skutterudite CeOs4P12
functional: r²SCANh
atomic volume: 15 Å3/atom

CeS (Fm-3m)
functional: vdW-DF-cx
shear modulus (isotropic average): 55.5 GPa
tensile modulus (isotropic): 140 GPa
polycrystalline Poisson's ratio ν: 0.261
elastic stiffness constant C11: 270 GPa
elastic stiffness constant C12: 11.7 GPa
elastic stiffness constant C13: 11.7 GPa

FeB-type TiB
functional: revTPSS
atomic volume: 10 Å3/atom
experimental value: volume = 10.67 Å³/atom (diffraction)

CrOCl (Pmmn)
functional: DFT-PBE
unit-cell parameter a: 3.186 Å
length of lattice vector b: 3.890 Å
c lattice constant: 8.745 Å
experimental value: a = 3.179 Å (on the paper's own axes)

Gd3Ga5O12 (Ia-3d)
functional: AM05
unit-cell parameter a: 12.372 Å
experimental value: a = 12.376 Å (garnet, flux grown)

hcp Er
functional: r²SCAN+D3
remark: 4f moments left out
total magnetic moment per atom: 0.6 μB/atom
experimental value: saturation moment per atom = 9.1 μB (0 K)

SrAl2O4 (P21)
functional: HSEsol
calculated E_gap: 5.9 eV
experimental value: band gap = 6.5 eV

zabuyelite (Li2CO3)
functional: revPBE+D3
atomic volume: 10 Å3/atom
experimental value: volume = 9.74 Å³/atom (diffraction)